HfNiGe [F-43m] / GGA-PBE / average electron effective mass: 0.64 m0
Al₃P₂Sb [I-4m2], +0.8% (001) biaxial strain / GLLB-SC / average electron effective mass: 0.36 m0
ordered Al₀.₅Ga₀.₅N [R-3m], constrained to the ScGaN₂ lattice / LDA / average electron effective mass: 0.28 m0
sodium antimony hexafluoride [Fm-3m] / r²SCAN / average electron effective mass: 0.89 m0
zinc-blende boron monophosphide [F-43m] / LDA / average electron effective mass: 0.31 m0; vs experiment: electron mass 0.67 m_e (zincblende, 300 K)
α-gallium sesquioxide [R-3c] / GGA-PBE / average electron effective mass: 0.21 m0; vs experiment: Ga2O3 (alpha (corundum, rhombohedral), R-3c): electron mass 0.297 m_e (film, in the basal plane, infrared ellipsometry)
rutile germanium(IV) oxide, pressure: 12 GPa / PBE+D3 / average electron effective mass: 0.25 m0
indium monophosphide, +1.2% uniaxial strain parallel to [110] / GGA-PBE / average electron effective mass: 0.03 m0; vs experiment: unstrained InP (F-43m): electron mass 0.077 m_e (conductivity)
germanium carbide [R-3m], +2% uniaxial strain parallel to [1-100] / GFN1-xTB (tight binding) / average electron effective mass: 0.14 m0
trilithium antimonide [Fm-3m], +1.6% strain along the [110] axis, no transverse cell relaxation / PBEsol+D3 (remark: doubtful) / average electron effective mass: 0.36 m0
ordered Sc₀.₅Ga₀.₅N [R-3m], constrained to the ScInN₂ lattice / PW91 / average electron effective mass: 0.55 m0
ordered AlAs₀.₂₅P₀.₇₅ [P-43m] / r²SCAN / average electron effective mass: 0.30 m0
cristobalite-type BPO4 [I-4], +1% biaxial strain in the (001) plane / LDA / average electron effective mass: 0.67 m0
Si2N2O [Cmc21] / GGA-PBEsol / average electron effective mass: 0.46 m0
ZnO [F-43m], -1.2% uniaxial strain along [110] / PBE+D3(BJ) / average electron effective mass: 0.12 m0; vs experiment: unstrained ZnO (P63mc): electron mass 0.24 mₑ
moissanite-6H (carborundum), +1.5% uniaxial strain parallel to [0001] / r²SCAN (remark: doubtful) / average electron effective mass: 0.61 m0; vs experiment: unstrained SiC (6H, P63mc): electron mass 0.61 m_e
2H-silver indium oxide / GLLB-SC / average electron effective mass: 0.33 m0
ordered Mg₀.₅Zn₀.₅Te [P3m1] / GGA-PBEsol / average electron effective mass: 0.11 m0
ordered AlP₀.₅As₀.₅ [P-4m2], ε_biax = +2% in the (001) plane, all other strains zero / r²SCAN / average electron effective mass: 0.30 m0
MgZn3Se4 [Cm] / GGA-PBEsol / average electron effective mass: 0.11 m0
ordered AlAs₀.₅Sb₀.₅ [P-4m2], pressure: 3 GPa / RPBE / average electron effective mass: 0.18 m0
ScAgS₂ [P3m1] / SCAN / average electron effective mass: 0.93 m0
2H-stannic sulfide, -1% (0001) biaxial strain / LDA (VWN) / average electron effective mass: 0.36 m0
Ca₃PbSe₄ [Pm-3m] / GGA-PBEsol / average electron effective mass: 0.14 m0
magnesium germanium nitride [P3m1], -1.5% (0001) biaxial strain / r²SCAN / average electron effective mass: 0.18 m0
ZnTe [F-43m], -1.5% biaxial strain in the (110) plane, other dimensions held / PBEsol+D3(BJ) / average electron effective mass: 0.10 m0; vs experiment: unstrained ZnTe (F-43m): electron mass 0.124 m_e (conduction band edge)
ordered Mg₀.₅Zn₀.₅O [P4/mmm] / GGA-PBEsol / average electron effective mass: 0.24 m0
ordered Sc₀.₂₅Ga₀.₅Al₀.₂₅N [P-42m] / GGA-PBEsol / average electron effective mass: 0.27 m0
Na3As-type trilithium phosphide, +1% (11-20) biaxial strain / GGA-PBEsol / average electron effective mass: 0.29 m0
CdSb₂O₆ [P-31m], constrained to the PbSb₂O₆ lattice / GGA-PBEsol / average electron effective mass: 0.21 m0
cubic zinc monosulfide, ε_biax = +1.6% in the (001) plane, all other strains zero / r²SCAN / average electron effective mass: 0.19 m0; vs experiment: unstrained ZnS (zincblende, F-43m): electron mass 0.3 m_e (298 K)
thallium monochloride [Fm-3m] / GGA-PBE / average electron effective mass: 0.35 m0; vs experiment: TlCl (phase not stated): electron mass 0.551 m_e (polaron mass, at 5 K or lower, cyclotron resonance)